First-principles data

| Crystal | Symmetry | Functional | Mean atomic volume [Å^3/atom] | experimental value |
|---|---|---|---|---|
| Pt7IrO15F | R3 | HSEsol | 9.6 | - |
| BaSrLa6Sc4Mg4Ge8H6 | P4mm | DFT-r2SCAN | 21.1 | - |
| SrMgSi4O10 | P4/ncc | DFT-r2SCAN | 13.5 | - |
| PtHfO4 | Cmmm | DFT-r2SCAN | 11.8 | - |
| NaBaZrSbO6 | R-3 | DFT-r2SCAN | 13.4 | - |
| ordered Ga0.5Al0.5Sb | P-4m2 | DFT-r2SCAN | 29.2 | - |
| Lu2WO6 | P42/mnm | r2SCANh | 12.9 | Lu2WO6 (P2/c): volume 11.96 Å³/atom (300 K, diffraction) |
| MgIn14TcO24 | P-1 | HSEsol | 12.5 | - |
| ThHf2O6 | P21/c | DFT-r2SCAN | 12.8 | - |
| Ge4As2Te7 | R-3m | r2SCAN+rVV10 | 27.1 | - |
| TlInUS3 | Cmcm | r2SCAN+rVV10 | 27.7 | - |
| Pr2VO4(AsO4) | I-4m2 | DFT-r2SCAN | 14.7 | - |
| Rb13Ag2P5 | P63/mmc | r2SCAN+rVV10 | 36.6 | - |
| MnAuSe2 | P63/mmc | DFT-r2SCAN | 23.4 | - |
| WMoSe2S2 | P3m1 | r2SCAN+rVV10 | 19.3 | - |
| CuAl3PN5 | C2221 | DFT-r2SCAN | 10.0 | - |